Crystal & Symmetry & Case & measured & Theory & Remark & Result \\
\hline
Sr2CaAg3 & P-3m1 & - & - & PET-OMAD-S (machine-learned potential) & - & elastic tensor component C44 16.05 GPa; ν_VRH 0.285; longitudinal wave velocity of the polycrystalline aggregate 3.189 km/s; transverse acoustic velocity v_T in polycrystalline form 1.750 km/s; Θ_D (elastic) 193.6 K \\
MgRuSi4 & Fmmm & neutral native Si interstitial (Si_{i}), 24-atom cell & - & r2SCAN & - & maximum host-atom displacement Δr_max 1.882 Å \\
LiCl2 & P-1 & (100) face, 10.5 Å film & - & HSE06 & - & ionization potential (IP) 8.1 eV \\
Zr3O & R-3c & Sn substituting for Zr, 1 in 24 & - & HSE06 & doubtful: it includes the strain energy of another functional's geometry & energy of substitution 0.7 eV \\
TaNb2Ru3GeSi2 & Amm2 & - & - & r2SCAN & - & mean interatomic distance between niobium and its 15 nearest neighbouring atoms 2.960 Å \\
KIrF6 & R-3m & (11-20) surface, 15.2 Å film & - & SevenNet-0 (machine-learned potential) & - & γ_surf 0.1 J/m² \\
RbCaF3 & P4/mbm & (101) surface, 14.5 Å film & - & PBEsol & - & γ_surf 0.6 J/m² \\
indium sulfide & Fddd & neutral In monovacancy (V_{In}) (site 2 of 2), 40-atom cell & undoped In2S3 (I41/amd): band gap 2.12 eV (powder, optical characterisation) & AM05 & - & theoretical widest band gap in the vicinity of the Fermi level 0.967 eV; theoretical energy separation between the highest filled and lowest empty states 0.000 eV \\